Calculations on CuSO4·5H2O (P-1) with rev-vdW-DF2 yield a computed Eg (direct) of 0.95 eV. Calculations on ThOSe (No. 129) with revTPSS yield a formation enthalpy of -3.01 eV/atom. Calculations on alpha-GaTe (on the r2SCAN+rVV10 structure) with RPA yield a formation enthalpy of -0.44 eV/atom. Measurements on it find a formation enthalpy of -78 kJ/mol (298 K, calorimetry). Calculations on Mo3Sb7 (Im-3m) with MS2 yield a net magnetic moment μ of 0.00 μB/atom. With MS2, we obtain for double hexagonal close-packed La a mean atomic volume of 35.7 A^3/atom. When it is measured, the volume is 37.42 Å³/atom (diffraction). Calculations on BiRbGeS4 (No. 14) with DFT (r2SCAN) yield a formation enthalpy of -0.76 eV/atom. Calculations on EuSe2 (No. 140) with AM05 yield a mean atomic volume of 24.6 A^3/atom. Calculations on tetragonal CsAuI3 perovskite (I4/mmm) with vdW-DF2 yield a mean atomic volume of 46.8 A^3/atom. When CsAuI3 (I4/mmm) is measured, the volume is 41.49 Å³/atom (297 K, diffraction). With r2SCANh, we obtain for InNaSe2 (No. 166) a formation enthalpy of -1.04 eV/atom. Calculations on half-Heusler ZrNiSn (F-43m) with PBE0 yield a rigidity modulus μ of the isotropic aggregate of 84.0 GPa, an isotropic Young's modulus of 209 GPa, an isotropic Poisson's ratio of 0.243, a C11 of 262 GPa, a C12 of 72.2 GPa and a C13 of 72.2 GPa. In experiments on it, the shear modulus is 85 GPa (half-Heusler, isotropic polycrystal, printed as c44, RUS), the Young's modulus is 214 GPa (half-Heusler, polycrystal, RUS) and the Poisson's ratio is 0.262 (half-Heusler, polycrystal, RUS). Calculations on Pd2Si (P-62m) with PET-OMATPES (a learned potential that was trained on r2SCAN), at its own relaxed structure and not DFT's yield a formation enthalpy of -0.68 eV/atom. Experiment gives it a formation enthalpy of -240 kJ/mol (298 K). Calculations on Zn2CaN2 (No. 164) with rev-vdW-DF2 yield a formation enthalpy of -0.52 eV/atom. With r2SCANh, we obtain for cubic SiP2O7 (No. 205) a top Γ-point phonon frequency ν_max with the long-range dipole-dipole (LO-TO) correction of 1381 1/cm. Calculations on NbCsB2O6 (No. 31) (on the r2SCAN structure) with QSGW yield a computed Eg (direct) of 7.53 eV. Calculations on Sn3Ce (No. 221) with r2SCAN+D3 yield a mean atomic volume of 25.8 A^3/atom. Experimentally, Sn3Ce (Pm-3m) has a volume of 26.14 Å³/atom (diffraction). With vdW-DF-cx, we obtain for Nb5Si3 (No. 140) a lattice constant a of 6.563 angstrom and a cell length c of 11.834 angstrom. When it is measured, a = 6.57, c = 11.884 Å (α, tetragonal, Cr5B3 type). Calculations on skutterudite RhSb3 with optB88-vdW yield a rigidity modulus μ of the isotropic aggregate of 51.4 GPa, an isotropic Young's modulus of 129 GPa, an isotropic Poisson's ratio of 0.254, a C11 of 172 GPa, a C12 of 45.5 GPa and a C13 of 45.5 GPa. Calculations on CeB4 (No. 127) with vdW-DF3-opt2 yield a net magnetic moment μ of 0.00 μB/atom. Calculations on double perovskite WCoBa2O6 with r2SCAN+D3 yield a net magnetic moment μ of 0.30 μB/atom. Experimentally, it has a saturation moment per atom of 0.21 μB (in a saturating field, 1.6 K, pulsed-field magnetization). With DFT (PBEsol), we obtain for Ti2SrBaO6 (No. 225) a lattice constant a of 7.867 angstrom. Calculations on rhombohedral B4C with revPBE yield a C33 of 513 GPa, a C44 of 143 GPa and a C66 of 190 GPa. Calculations on Li2GeO3 (No. 36) with hybrid DFT (HSE06) yield a computed bandgap energy of 5.71 eV. Measurements on it find an optical gap of 6.0 eV. Calculations on YAB (YAl3(BO3)4) (R32) with optB86b-vdW yield a lattice constant a of 9.334 angstrom and a cell length c of 7.237 angstrom. Measurements on it find a = 9.288, c = 7.226 Å (huntite). Calculations on hexagonal close-packed Y with MS2 yield a rigidity modulus μ of the isotropic aggregate of 30.1 GPa, an isotropic Young's modulus of 73.1 GPa, an isotropic Poisson's ratio of 0.213, a C11 of 84.9 GPa, a C12 of 28.7 GPa and a C13 of 18.2 GPa. Experimentally, it has a shear modulus of 25.5 GPa (α), a Young's modulus of 63.6 GPa (hcp), a Poisson's ratio of 0.24 (polycrystal, 298 K), a C11 of 77.9 GPa, a C12 of 28.5 GPa (hcp, single crystal, 350 K) and a C13 of 21 GPa. With PBE+U, we obtain for Mo3K2O10 (No. 15) a mean atomic volume of 17.8 A^3/atom. In experiments on Mo3K2O10 (C2/c), the volume is 16.02 Å³/atom (diffraction). Calculations on corundum-type V2O3 (No. 167) with r2SCAN+D3 yield a formation enthalpy of -2.66 eV/atom. Experiment gives it a formation enthalpy of -1218.8 kJ/mol (hexagonal, 298 K). With vdW-DF3-opt2, we obtain for calcite-type ZnCO3 a C33 of 153 GPa, a C44 of 43.3 GPa and a C66 of 69.9 GPa. Calculations on Sn2Mn (No. 140) with HSE06+D3 yield a spin moment at the Mn site of 3.89 μ_B. In the lab, Sn2Mn (I4/mcm) shows an ordered moment of 2.36 μB (CuAl2 (C16) type, for Mn, 77 K, neutron diffraction). Calculations on ThO2 (No. 225) with PET-OMat, Reuss's bound at 300 K, on a structure that the potential relaxed and DFT didn't yield a bulk modulus K of 175 GPa. Measurements on ThO2 (Fm-3m) find a bulk modulus of 193 GPa (fluorite). With r2SCANh, we obtain for C15 V2Zr (No. 227) a net magnetic moment μ of 0.05 μB/atom. With optB86b-vdW, we obtain for NbCuCs2Se4 (No. 70) a lattice constant a of 5.786 angstrom, a b-axis lattice constant of 14.404 angstrom and a cell length c of 25.184 angstrom. When it is measured, a = 5.804, b = 14.486, c = 25.418 Å (293 K, diffraction, on the paper's own axes). With HSE06 with spin-orbit coupling, we obtain for KH3Se2O6 (Pbcn) (on the r2SCAN+rVV10 structure) a computed Eg (direct) of 6.07 eV. Measurements on it find an optical gap of 4.88 eV (single crystal, 293 K, optical absorption edge).